Computed values

Formula, Symmetry, System, Functional, Remark, Result, lab value
ordered ZnS0.5Se0.5, P-4m2, "+1.5% biaxial strain in the (001) plane, other dimensions held", Stillinger-Weber (force field), -, min. optical phonon freq. at Γ (imag. as negative) 138.2 cm-1, -
ordered AlP0.5As0.5, R3m, +2% biaxial strain in the (0001) plane, GGA-PBEsol, -, min. optical phonon freq. at Γ (imag. as negative) 86.95 cm-1; direction-averaged optical dielectric constant 9.038, -
Al4P3As, Cm, -, GGA-PBEsol, -, static ε_r 10.8, -
MgH2, Imma, started as Imma, GGA-PBEsol, -, theoretical density 0.872 g/cc; nearest-neighbor distance averaged over all atoms 1.852 Å; lattice parameter a 3.827 Å; b 6.196 Å; lattice constant c 8.458 Å; shortest Mg–X distance (X any atom) 1.806 Å, "MgH2 (tetragonal, P42/mnm): density 1.45 g/cm³ (298 K)"
ordered Ba0.5Sr0.5ZrO3, P4/mmm, +2.25% shear strain between [100] and [001], PBE0@PBE, -, computed E_g 5.75 eV, -
Ti3VO8, Cm, +1% biaxial strain in the (001) plane, GGA-PBE, -, V/N 11.7 Å³ per atom, -
trigonal Te, -, at 4.5 GPa, PET-OMat-S+D3(BJ) (machine-learned potential), without LO-TO splitting, highest-frequency Γ mode without LO–TO splitting 147 cm-1, "Te (P3121) at ambient pressure: highest zone-centre phonon 141.2 cm⁻¹ (powder, Raman)"
MoHfS4, P-6m2, -, rVV10, -, V/N 20.5 Å³ per atom, -
GeSn2O3, P21/m, -, GGA-PBEsol, -, "theoretical density 6.120 g/cc; nearest-neighbor distance averaged over all atoms 2.088 Å; lattice parameter a 5.910 Å; b 3.912 Å; lattice constant c 8.427 Å; ∠(a, c) of the conventional cell 94.17 degrees", -
Al2TaNbO8, Cm, +2.4% biaxial strain in the (001) plane, GGA-PBEsol, -, electron effective mass 1.61 m0, -
TaVS5, I4mm, at 6 GPa, GGA-PBEsol, -, volume change -13.85 %, -
LuCo3P2, P6/mmm, -, LDA, doubtful: it includes the strain energy of another functional's geometry, E_f -0.91 eV/atom, -
ordered Ge0.4Si0.6, R3m, +2.4% shear strain between [11-20] and [0001], GGA-PBE, -, computed E_g 0.40 eV, -
ordered Ti0.25Zr0.75O2, Pmmm, -, MACE-MPA-0 (machine-learned potential), -, E_f -3.30 eV/atom, -
CuGaPCl, I212121, -, GGA-PBE, -, V/N 21.9 Å³ per atom, -
ordered CdS0.5Se0.5, C2/m, -0.75% biaxial strain in the (100) plane, WC, -, electronic density of states near the Fermi level (within about 0.2 eV) 0.093 states/eV per atom; energy difference ΔE with respect to the unstrained lattice 0.835 meV/atom; mean biaxial stress (tension positive) -0.824 GPa, -